r2SCAN+rVV10 predicts that CrSbS3 [Pnma] has a site magnetic moment (max.) of 2.75 Bohr magnetons, a μ_0M of 0.34 T and an energy of the lowest non-ferromagnetic order relative to the ferromagnetic state of 1 meV per magnetic atom. In the lab, CrSbS3 (Pnma) shows an ordered moment of 2.37 μB (for Cr, neutron powder diffraction).
r2SCAN+U gives AlFeNa2Si4O12 [C2] a site magnetic moment (max.) of 3.99 Bohr magnetons, a μ_0M of 0.00 T and an energy of the lowest non-ferromagnetic order relative to the ferromagnetic state of -4 meV per magnetic atom.
r2SCAN predicts that Ga2Co4FeV [P4/mmm] has a site magnetic moment (max.) of 3.09 Bohr magnetons, a μ_0M of 0.00 T, a spin polarization ratio at the Fermi energy (absolute value) of 0.00 % and an energy of the lowest non-ferromagnetic order relative to the ferromagnetic state of -14 meV per magnetic atom.
r2SCAN+U predicts that CrNiCsF6 [Imma] (remark: the magnetic order is undecided) has a site magnetic moment (max.) of 2.39 Bohr magnetons, a μ_0M of 0.00 T and an energy of the lowest non-ferromagnetic order relative to the ferromagnetic state of -6 meV per magnetic atom.
r2SCAN+U gives InCuBaF7 [P2_1/c] (remark: the magnetic order is undecided) a site magnetic moment (max.) of 0.81 Bohr magnetons, a μ_0M of 0.08 T and an energy of the lowest non-ferromagnetic order relative to the ferromagnetic state of 0.0 meV per magnetic atom.
r2SCAN gives Al2NiGd [Cmcm] a site magnetic moment (max.) of 7.10 Bohr magnetons, a μ_0M of 1.19 T, a spin polarization ratio at the Fermi energy (absolute value) of 40 % and an energy of the lowest non-ferromagnetic order relative to the ferromagnetic state of 5 meV per magnetic atom.
r2SCAN gives Mn6LaGe6 [Cmmm] a site magnetic moment (max.) of 3.54 Bohr magnetons, a μ_0M of 0.00 T, a spin polarization ratio at the Fermi energy (absolute value) of 0.00 % and an energy of the lowest non-ferromagnetic order relative to the ferromagnetic state of -20 meV per magnetic atom.
r2SCAN predicts that Co2FeTb2 [Cmce] (remark: 4f moments left out) has a site magnetic moment (max.) of 2.53 Bohr magnetons, a μ_0M of 0.00 T, a spin polarization ratio at the Fermi energy (absolute value) of 0.00 % and an energy of the lowest non-ferromagnetic order relative to the ferromagnetic state of -31 meV per magnetic atom.
r2SCAN predicts that Cs2MnFe(CN)6 [Fm-3m] has a site magnetic moment (max.) of 4.22 Bohr magnetons, a μ_0M of 0.20 T and an energy of the lowest non-ferromagnetic order relative to the ferromagnetic state of 1 meV per magnetic atom.
r2SCAN gives Sc8C4N [R-3m] a site magnetic moment (max.) of 0.05 Bohr magnetons, a μ_0M of 0.06 T and a spin polarization ratio at the Fermi energy (absolute value) of 52 %.
r2SCAN predicts that Mn2HoGe2 [I4/mmm] (remark: 4f moments left out) has a site magnetic moment (max.) of 3.51 Bohr magnetons, a μ_0M of 0.00 T, a spin polarization ratio at the Fermi energy (absolute value) of 0.00 % and an energy of the lowest non-ferromagnetic order relative to the ferromagnetic state of -52 meV per magnetic atom.
r2SCAN gives Ti8Al [I4/mmm] (remark: the magnetic order is undecided) a site magnetic moment (max.) of 0.40 Bohr magnetons, a μ_0M of 0.00 T, a spin polarization ratio at the Fermi energy (absolute value) of 0.00 % and an energy of the lowest non-ferromagnetic order relative to the ferromagnetic state of -1 meV per magnetic atom.
r2SCAN gives Fe8N [I4/mmm] a site magnetic moment (max.) of 3.02 Bohr magnetons, a μ_0M of 2.43 T and a spin polarization ratio at the Fermi energy (absolute value) of 39 %. Measurements on Fe8N (I4/mmm) find an ordered moment of 2.8 μB (α'', powder, for Fe, 298 K, average over Fe sites, approximate, neutron diffraction) and a saturation magnetisation of 2.3 T (α'', bulk material).
r2SCAN predicts that Mn3Tl2S6 [C2/m] has a site magnetic moment (max.) of 3.62 Bohr magnetons, a μ_0M of 0.53 T, a spin polarization ratio at the Fermi energy (absolute value) of 100 % and an energy of the lowest non-ferromagnetic order relative to the ferromagnetic state of 25 meV per magnetic atom.
r2SCAN gives RhMnSm2O6 [P2_1/c] (remark: 4f moments left out) a site magnetic moment (max.) of 3.15 Bohr magnetons, a μ_0M of 0.00 T and an energy of the lowest non-ferromagnetic order relative to the ferromagnetic state of -12 meV per magnetic atom.
r2SCAN gives Mg2Y2La [I4/mmm] a site magnetic moment (max.) of 0.24 Bohr magnetons, a μ_0M of 0.05 T, a spin polarization ratio at the Fermi energy (absolute value) of 6 % and an energy of the lowest non-ferromagnetic order relative to the ferromagnetic state of 9 meV per magnetic atom.
r2SCAN+U gives cryolite-type TiNa3F6 (remark: the magnetic order is undecided) a site magnetic moment (max.) of 0.72 Bohr magnetons, a μ_0M of 0.09 T and an energy of the lowest non-ferromagnetic order relative to the ferromagnetic state of 0.0 meV per magnetic atom.
r2SCAN predicts that Zn5Cr [Cmmm] has a site magnetic moment (max.) of 3.37 Bohr magnetons, a μ_0M of 0.00 T, a spin polarization ratio at the Fermi energy (absolute value) of 0.00 % and an energy of the lowest non-ferromagnetic order relative to the ferromagnetic state of -57 meV per magnetic atom.
r2SCAN predicts that Sc3In5 [Cmmm] has a site magnetic moment (max.) of 0.26 Bohr magnetons, a μ_0M of 0.00 T, a spin polarization ratio at the Fermi energy (absolute value) of 0.00 % and an energy of the lowest non-ferromagnetic order relative to the ferromagnetic state of -8 meV per magnetic atom.
r2SCAN predicts that hexagonal copper(I) ferrite has a site magnetic moment (max.) of 3.86 Bohr magnetons, a μ_0M of 0.00 T and an energy of the lowest non-ferromagnetic order relative to the ferromagnetic state of -36 meV per magnetic atom. Measurements on CuFeO2 (delafosite, R-3m) find an ordered moment of 4.4 μB (for Fe). Measurements on CuFeO2 (delafossite, rhombohedral, R-3m) find a saturation moment per atom of 1.25 μB (powder, in a saturating field, 8 K, pulsed-field magnetization).
r2SCAN predicts that Pb2La4O [I4/mmm] has a site magnetic moment (max.) of 0.19 Bohr magnetons, a μ_0M of 0.09 T and a spin polarization ratio at the Fermi energy (absolute value) of 50 %.
r2SCAN predicts that Co2ReB4 [Immm] (remark: the magnetic order is undecided) has a site magnetic moment (max.) of 0.42 Bohr magnetons, a μ_0M of 0.21 T, a spin polarization ratio at the Fermi energy (absolute value) of 17 % and an energy of the lowest non-ferromagnetic order relative to the ferromagnetic state of 0.0 meV per magnetic atom.
r2SCAN+rVV10 predicts that Mn2Ra2Sb2O [P6_3/mmc] has a site magnetic moment (max.) of 3.72 Bohr magnetons, a μ_0M of 0.00 T and an energy of the lowest non-ferromagnetic order relative to the ferromagnetic state of -88 meV per magnetic atom.
r2SCAN+U gives clinopyroxene CoCaSi2O6 a site magnetic moment (max.) of 2.63 Bohr magnetons, a μ_0M of 0.00 T and an energy of the lowest non-ferromagnetic order relative to the ferromagnetic state of -2 meV per magnetic atom. Experiment gives CoCaSi2O6 (C2/c) an ordered moment of 3.3 μB (for Co, give or take 0.15, by neutron diffraction, on a powder).